| Formula | Space group | System | Functional | Remark | Result | measured |
|---|---|---|---|---|---|---|
| orthorhombic Ag$_{5}$PS$_{4}$Cl$_{2}$ | Amm2 | - | PBE | - | formation enthalpy -0.3 eV atom⁻¹ | - |
| SrMg2Bi2 | P-3m1 | - | SCAN | - | calculated E$_{g}$ (direct) 0.669 eV | - |
| monoclinic SnGe$_{3}$ | C2/m | - | PBE | - | cell volume per atom 27 Å³/atom | - |
| orthorhombic Ge$_{3}$SiO$_{8}$ | Cmmm | +1% isotropic strain within the (001) plane | PBE | - | calculated band gap 1.7 eV | - |
| hexagonal Fe$_{11}$Ni | P$\bar{6}$m2 | same cell size and shape as Ru$_{11}$Ni | r2SCAN | - | magnetization M 2.8 Bohr magnetons per atom | - |
| trigonal Ta$_{2}$WC$_{3}$ | P$\bar{3}$m1 | - | PET-OMat-S (machine-learned potential) | - | formation enthalpy -0.3 eV atom⁻¹ | - |
| hexagonal lanthanum(III) chloride | - | - | r2SCAN | - | calculated E$_{g}$ (direct) 4.503 eV | band gap 7.0 eV |
| α-AgF2 | Pbca | - | LDA | - | electronic DOS in a window of about ±0.4 eV centered on the Fermi energy 0.594 states/eV per atom | - |
| cobalt ditelluride | - | ultrathin sheet, biaxial in-plane strain ε = +2% | PBE | - | electronic DOS in a window of about ±0.2 eV centered on the Fermi energy 0.846 states/eV per atom; strain energy 6.288 meV per atom; avg. in-plane σ$_{2D}$ (tension > 0) 1.178 N/m | - |
| trigonal HfSSe | P$\bar{3}$m1 | ordered P$\bar{3}$m1 structure with 25% unlike-atom pairs | MACE-MPA-0+D3(BJ) (machine-learned potential) | - | energy per atom referenced to the P3m1-ordered phase with 25% unlike pairs -10.51 meV per atom | - |
| tetragonal Ti$_{2}$HgN$_{2}$ | P4mm | under an applied pressure of 15 GPa | PBEsol | - | cell volume per atom 14 Å³/atom | - |
| rhombohedral AgAu$_{3}$O$_{2}$ | R$\bar{3}$m | - | PBE+U+D3(BJ) | - | harmonic mean of the directional hole effective masses 0.344 m_e; G$_{H}$ 8.36 GPa; isotropic Young's modulus in the Voigt–Reuss–Hill (VRH) scheme 24.15 GPa; C$_{11}$ 89.14 GPa; C$_{12}$ 58.86 GPa | - |
| monoclinic nickel diphosphide | - | - | WC | - | calculated band gap 0.3 eV | optical gap 0.73 eV (300 K, direct) |
| nitratine (sodium nitrate) | - | -1.5% isotropic strain within the (11$\bar{2}$0) plane | PBE | - | strain energy 1.365 meV per atom; mean in-plane normal stress in the tension-positive convention -0.780 GPa | - |
| orthorhombic PdAg$_{2}$ | Immm | under an applied pressure of 3 GPa | PBE | - | cell volume per atom 16 Å³/atom | - |
| KScTi2O6 | Amm2 | - | PBEsol | doubtful | average electron effective mass 1.82 m_e | - |
| trigonal RuNi$_{7}$Si$_{4}$ | P$\bar{3}$m1 | - | PET-OMat-S (machine-learned potential) | - | frequency of the lowest Γ-point optical mode (negative values denote imaginary frequencies) 74.24 cm^-1 | - |
| Ti2CN | Pmm2 | -1.2% biaxial strain in the (100) plane | GFN1-xTB (tight binding) | - | strain energy 4.380 meV per atom; mean in-plane normal stress in the tension-positive convention -5.992 GPa | - |
| monoclinic Hg$_{2}$MgZn$_{3}$Se$_{6}$ | Cm | - | PET-MAD-S 1.6 (machine-learned potential) | - | G$_{H}$ 20.98 GPa; isotropic Young's modulus in the Voigt–Reuss–Hill (VRH) scheme 55.58 GPa; highest zone-center phonon frequency of the computed cell 301.2 cm^-1; energy per atom referenced to the P1-ordered phase with 50% unlike pairs -0.255 meV per atom | - |
| trigonal CoPtCu | P3m1 | - | r2SCAN | - | magnetization M 0.7 Bohr magnetons per atom | - |
| hexagonal Ta$_{3}$AlC$_{2}$ | P6$_{3}$/mmc | +2% uniaxial strain parallel to [0001] | PBE | - | electronic DOS in a window of about ±0.4 eV centered on the Fermi energy 0.182 states/eV per atom | - |
| rhombohedral Ga$_{4}$As$_{3}$ | R$\bar{3}$m | - | PBEsol | - | calculated band gap 0.0 eV | - |
| orthorhombic BaSrCoNiO$_{5}$ | Pmmm | -4.5% isotropic strain within the (100) plane | PBE | - | cell volume per atom 13 Å³/atom | - |
| germanium(IV) sulfide | - | ultrathin sheet, uniaxial strain ε$_{yy}$ = +1.5%, y in-plane and ⊥ shortest lattice vector | PBEsol | - | ionization energy 5.6 eV | - |
| orthorhombic B$_{2}$NP | Pmm2 | - | LDA | - | cell volume per atom 12 Å³/atom | - |
| trigonal BiAuPdSn | P3m1 | - | PET-MAD-S 1.6 (machine-learned potential) | - | G$_{H}$ 13.92 GPa; isotropic Young's modulus in the Voigt–Reuss–Hill (VRH) scheme 39.38 GPa; C$_{11}$ 88.05 GPa; C$_{12}$ 68.64 GPa; C$_{13}$ 65.74 GPa; C$_{33}$ 122.7 GPa | - |
| rhombohedral Sr$_{3}$Mn$_{10}$O$_{17}$ | R$\bar{3}$m | - | PBE+U | - | a-axis lattice constant 5.884 angstrom; cell length c 38.73 angstrom | - |
| rhombohedral NaLiTaNbO$_{6}$ | R3 | +3% isotropic strain within the (11$\bar{2}$0) plane | PBE | - | calculated E$_{g}$ (direct) 3.021 eV | - |
| Sc3YN | Pm-3m | - | PET-OMat-S (machine-learned potential) | - | G$_{H}$ 23.49 GPa; isotropic Young's modulus in the Voigt–Reuss–Hill (VRH) scheme 63.42 GPa; C$_{11}$ 85.86 GPa; C$_{12}$ 62.54 GPa; C$_{44}$ 37.43 GPa; polycrystalline Poisson's ratio ν (Hill average) 0.350 | - |
| In4GaAlN6 | Cm | - | HSE06@PBE | - | calculated band gap 1.6 eV | - |
| Mo$_{3}$S$_{4}$Te$_{2}$ | - | ultrathin sheet | PBEsol | doubtful | ionization energy 4.9 eV | - |
| In5PAs4 | Cm | -4.5% biaxial strain in the (001) plane | GFN1-xTB (tight binding) | - | strain energy 22.30 meV per atom; mean in-plane normal stress in the tension-positive convention -2.843 GPa | - |